MnS<sub>2</sub> [R-3m] by r²SCAN+rVV10 => volume 18 Å³ per atom; vs experiment: MnS2 (Pa-3): volume 18.76 Å³/atom (diffraction)
CuV<sub>3</sub>O<sub>8</sub> [P-1], (10-2) facet, O-terminated, with O beneath, from the bulk band edges by DFT-HSE06 => electron affinity 6.1 eV
TeOF<sub>2</sub> [P2<sub>1</sub>], neutral Vac<sub>F</sub> center, Wyckoff 2a, (x, y, z) = (0.28, 0.38, 0.58), F-rich chemical potentials by DFT-r2SCAN => unrelaxed formation energy 4.27 eV, change of net moment 1 μB
V<sub>0.25</sub>Rh<sub>0.75</sub>O<sub>2</sub> [Pmma], random solid solution by r²SCAN+U => volume 10 Å³ per atom
(110)-oriented Ba2RuF8 surface [C2/m], top layer F, then Ba, from the bulk band edges by DFT-r2SCAN => electron affinity 4.3 eV
Pt<sub>0.952</sub>Hf<sub>0.048</sub>Se<sub>2</sub> [P-3m1], random solid solution by r²SCAN+rVV10 => formation energy -0.5 eV per atom
Ba<sub>4</sub>HfAs<sub>4</sub> [P4<sub>2</sub>/nmc], (110) facet, terminated by 2 Ba, with 2 As beneath by r²SCAN+rVV10 => outer atoms move out from slab middle (Ba) -0.08 Å
AgIn<sub>3</sub>P<sub>2</sub>Se<sub>2</sub> [P-4m2], F<sub>Se</sub> center, optimal growth conditions for forming the defect by r²SCAN+rVV10 with HSE06 band edges (remark: further charges may be stable) => formation energy with Fermi level at valence band top (charge +1) 0.62 eV, formation energy with Fermi level at valence band top (charge -1) 2.42 eV
BaMg(CO<sub>3</sub>)<sub>2</sub> [R-3c], K<sub>Ba</sub> center by r²SCAN with HSE06 band edges (remark: further charges may be stable) => transition level above valence band (0/-1) 1.49 eV, transition level below conduction band (0/-1) 4.79 eV
CaVScO4 [P21/c], random alloy by r²SCAN+U => mean nearest neighbour distances (V–O) 2.06 Å, mean nearest neighbour distances (Sc–O) 2.11 Å
trigonal LiNbO<sub>3</sub>, Nb<sub>i</sub> center by DFT-HSE06 (remark: further charges may be stable) => transition level above valence band (+1/-1) 4.26 eV, transition level below conduction band (+1/-1) 0.87 eV
InGa2As3 [Cc], Mg on Ga's site, site 4a at 0.5 0.25 -0.0, in the growth that favours it most by r²SCAN+rVV10 with HSE06 band edges => formation energy with Fermi level at valence band top (charge 0) 0.91 eV, formation energy with Fermi level at valence band top (charge -1) 0.92 eV